Computed values

rhombohedral ScTlS2 (space group R-3m, #166) / HSE06 / calculated band gap Eg: 1.28 eV; vs measured: ScTlS2 (P63/mmc): band gap = 1.51 eV (optical)
trigonal Pb2AgLi3Te4 (space group P3m1, #156) / r2SCAN+rVV10 / calculated band gap Eg: 1.24 eV
trigonal TaLuRa2O6 (space group P-3m1, #164) / PBE0 / calculated band gap Eg: 5.76 eV
tetragonal Pt3PdS4 (space group P4_2/m, #84) / HSE06 / calculated band gap Eg: 1.26 eV
Ag2ZnSiTe4 (space group I-42m) / r2SCAN+rVV10 / calculated band gap Eg: 0.49 eV
rhombohedral In3TbF6 (space group R3, #146) / DD-r2SCANH (remark: 4f levels left out) / calculated band gap Eg: 4.04 eV
tetragonal RhLaC (space group P4_2/mmc, #131) / r2SCAN / calculated band gap Eg: 0.00 eV
Cs2MgTiTe4 (space group C2/c) / HSE06 / calculated band gap Eg: 1.78 eV
monoclinic NbAlO3 (space group C2/m, #12) / HSE06 / calculated band gap Eg: 1.21 eV
InGe2Se (space group P3m1) / HSE06+D3 / calculated band gap Eg: 0.88 eV
cubic TiZrRa2O6 (space group Fm-3m, #225) / G0W0 with spin-orbit coupling / calculated band gap Eg: 4.03 eV
c-BN / HSE06 / calculated band gap Eg: 5.80 eV; vs measured: band gap = 6.0 eV (cubic)
K3SbSeS3 (space group R3c) / DD-r2SCANH with spin-orbit coupling / calculated band gap Eg: 4.06 eV
tetragonal AlGaZnGeN4 (space group I-4, #82) / HSE06 / calculated band gap Eg: 3.69 eV
tetragonal Sm2CaSe4 (space group I-42d, #122) / HSEsol (remark: 4f levels left out) / calculated band gap Eg: 2.38 eV
Cs3CdGaS4 (space group P212121) / HSE06 / calculated band gap Eg: 3.53 eV
tetragonal Ga4GeSe4 (space group I-4, #82) / r2SCANh / calculated band gap Eg: 2.22 eV
orthorhombic Re4Ta7B4 (space group Immm, #71) / r2SCAN / calculated band gap Eg: 0.00 eV
orthorhombic In4Rb9As7 (space group Cmce, #64) / HSE06 / calculated band gap Eg: 1.06 eV
orthorhombic LiBrO3 (space group Pnma, #62) / HSE06 / calculated band gap Eg: 5.78 eV
tetragonal AlLi2BS4 (space group I-4, #82) / evGW0 / calculated band gap Eg: 5.10 eV
LiAg2SbSeS3 (space group Pmn21) / DD-r2SCANH with spin-orbit coupling / calculated band gap Eg: 1.75 eV
tetragonal SnAl2Te (space group I-42d, #122) / HSE06 / calculated band gap Eg: 1.64 eV
cubic CoV6Si (space group Pm-3, #200) / r2SCAN / calculated band gap Eg: 0.00 eV